Task: estimate the DFT (r2SCAN) result for MnNb2N3 (Cmcm).
Answer: volume 10.6 Å³/atom

Q: What does DFT (r2SCAN) give for CaSO₄ (P2₁3)?
A: The volume is 16.1 Å³/atom.
As measured, CaSO4 (Cmcm) has a volume of 12.73 Å³/atom (diffraction).

Q: What does DFT (r2SCAN) give for Mn₃IrC (manganese iridium carbide) (Pm3̄m)?
A: The volume is 12.0 Å³/atom.

Task: estimate the r2SCAN+U result for CuMn₂O₄ (copper manganese oxide) (Imma).
Answer: volume 10.5 Å³/atom
When CuMn2O4 (Fd-3m) is measured, the volume is 10.25 Å³/atom (diffraction).

Q: What does DFT (r2SCAN) give for TiGa₃Si₂ (titanium gallium silicide) (Pmmn)?
A: The volume is 16.1 Å³/atom.

Q: What does DFT (r2SCAN) give for Mg₃IrO₆ (magnesium iridium oxide) (R3̄)?
A: The volume is 10.4 Å³/atom.

Q: What does DFT (r2SCAN) give for InThMo2N5 (P4/nmm)?
A: The volume is 13.0 Å³/atom.

Task: estimate the DFT (r2SCAN) result for CaMgO₂ (calcium magnesium oxide) (Pmmn).
Answer: volume 11.6 Å³/atom

Q: What does r2SCAN+rVV10 give for CuS2 (P2/m)?
A: The volume is 16.6 Å³/atom.
In experiments on CuS2 (P21), the volume is 15.50 Å³/atom (293 K, diffraction).

Q: What does DFT (r2SCAN) give for MnGeSi₂N₅ (P2₁/m)?
A: The volume is 11.1 Å³/atom.

Task: estimate the hybrid DFT (HSE06) result for Cu₂₀Fe₂O₁₃ (copper iron oxide) (C2).
Answer: volume 13.5 Å³/atom

Q: What does r2SCAN+rVV10 give for Bi₂Zn₂Mn₃In₄Te₈ (P3̄m1)?
A: The volume is 32.5 Å³/atom.

Q: What does DFT (r2SCAN) give for Cs₃K₂Al₃TiF₁₈ (Cm)?
A: The volume is 19.4 Å³/atom.

Task: estimate the r2SCAN+D4 result for As₂Te₃ (R3̄c).
Answer: volume 29.8 Å³/atom
Measurements on As2Te3 (C2/m) find a volume of 28.25 Å³/atom (diffraction).

Q: What does DFT (r2SCAN) give for BaVSe₄ (barium vanadium selenide) (P1̄)?
A: The volume is 31.7 Å³/atom.

Q: What does r2SCAN+rVV10 give for YPtTiTe5 (P21/m)?
A: The volume is 27.8 Å³/atom.

Q: What does r2SCAN+rVV10 give for RbNaCrSe₂ (rubidium sodium chromium selenide) (P2₁/m)?
A: The volume is 26.1 Å³/atom.

Task: estimate the DFT (r2SCAN) result for Ta2MoN5 (P2/c).
Answer: volume 12.6 Å³/atom

Task: estimate the r2SCAN+rVV10 result for Ge₂S₃F₂ (R3c).
Answer: volume 23.0 Å³/atom

Q: What does DFT (PBEsol) give for PaIr₃B₂ (protactinium iridium boride) (P6/mmm)?
A: The volume is 13.3 Å³/atom.

Q: What does r2SCANh give for NaAgZr2N2S2 (Pm)?
A: The volume is 17.0 Å³/atom.

Q: What does r2SCAN+U give for PbLa₃W₄O₁₄ (lead lanthanum tungsten oxide) (C2/m)?
A: The volume is 13.7 Å³/atom.

Task: estimate the DFT (r2SCAN) result for Mg2NF (P-3m1).
Answer: volume 12.0 Å³/atom
When Mg2NF (I41/amd) is measured, the volume is 11.00 Å³/atom (diffraction).

Task: estimate the r2SCAN+rVV10 result for Au₂SbI (P3̄).
Answer: volume 28.6 Å³/atom

Q: What does r2SCAN+rVV10 give for SnNbSe₄ (tin niobium selenide) (P6₃/mmc)?
A: The volume is 26.5 Å³/atom.

Task: estimate the hybrid DFT (HSE06) result for Li₂MnNb₂O₅ (lithium manganese niobium oxide) (R3m).
Answer: volume 9.9 Å³/atom

Task: estimate the DFT (r2SCAN) result for Cr₃Co₇Ga₆ intermetallic (R3̄m).
Answer: volume 11.7 Å³/atom

Task: estimate the r2SCAN+U+rVV10 result for NiIrCl5 (P-1).
Answer: volume 20.2 Å³/atom

Task: estimate the r2SCANh result for Cs₄In₄Si₄O₁₅ (P1).
Answer: volume 17.1 Å³/atom

Q: What does DFT (r2SCAN) give for TiCu₃Au₂ intermetallic (P6₃/mmc)?
A: The volume is 14.5 Å³/atom.

Task: estimate the DFT (r2SCAN) result for Ba₆In₄NHOF₂₄ (P1).
Answer: volume 14.6 Å³/atom

Q: What does r2SCAN+rVV10 give for Ru₃Bi₅ intermetallic (R3̄m)?
A: The volume is 27.7 Å³/atom.